Computed values

DFT-PBE predicts that the HfSiC2(11-20) surface [No. 156] (6.7 Å thick layer) has an electron affinity χ of 2.80 eV.

rigid-ion Morse (force field) predicts that MgZnSiGeO6 [R3] has a B0 of 199 GPa.

DFT-PBE gives the Sn2SeTe(11-20) surface [No. 166] (6.5 Å thick layer) a work function of 4.16 eV.

DFT-PBEsol predicts that the (11-20) surface of CuPt-ordered In2PAs [R3m] (8.5 Å film) has an average distance from each atom to its closest neighbor of 2.547 Å, a separation of the film's two opposite outermost atomic planes of 7.079 Å and a minimum distance between any two atoms of 2.518 Å.

DFT-PBE predicts that the wurtzite InP(10-10) surface [No. 186] (3.6 Å thick layer) has an electron affinity χ of 3.61 eV. Experiment gives InP (zincblende, F-43m) an electron affinity of 4.35 eV (300 K).

SCAN predicts that FeLi3F6 [No. 162] has a largest local magnetic moment (spin contribution) of 4.243 μB.

DFT-PBEsol gives the CoRh(100) surface [No. 12] (4.2 Å thick layer) a surface energy per unit area of 2.30 J m-2.

DFT-PBE predicts that substitutional niobium on the titanium site (Nb_Ti) (6-fold site) in TiHfO4 [No. 8] (25% Nb substitution) has a computed maximum gap around the Fermi energy of 3.196 eV and a computed gap between the highest occupied and lowest unoccupied levels of 0.083 eV. In the lab, TiHfO4 (orthorhombic, Pbcn) shows an optical gap of 3.42 eV (nanostructure, nanocrystalline sputtered film, allowed indirect transition, optical transmission).

DFT-r2SCAN predicts that ZrRuSi [P-62m] has a heat of formation of -1.00 eV per atom.

DFT-PBE gives WN [No. 186] an average volume per atom of 11.9 Å³/atom. In experiments on WN (P-6m2), the volume is 10.23 Å³/atom (diffraction).

DFT-PBEsol predicts that the GaScN2(11-20) surface [No. 156] (10.1 Å thick layer) has a computed energy band gap of 1.95 eV.

DFT-PBEsol predicts that the (010) surface of MgSc2GeO6 [P21/c] (10.6 Å film) has a computed Eg^dir of 3.106 eV.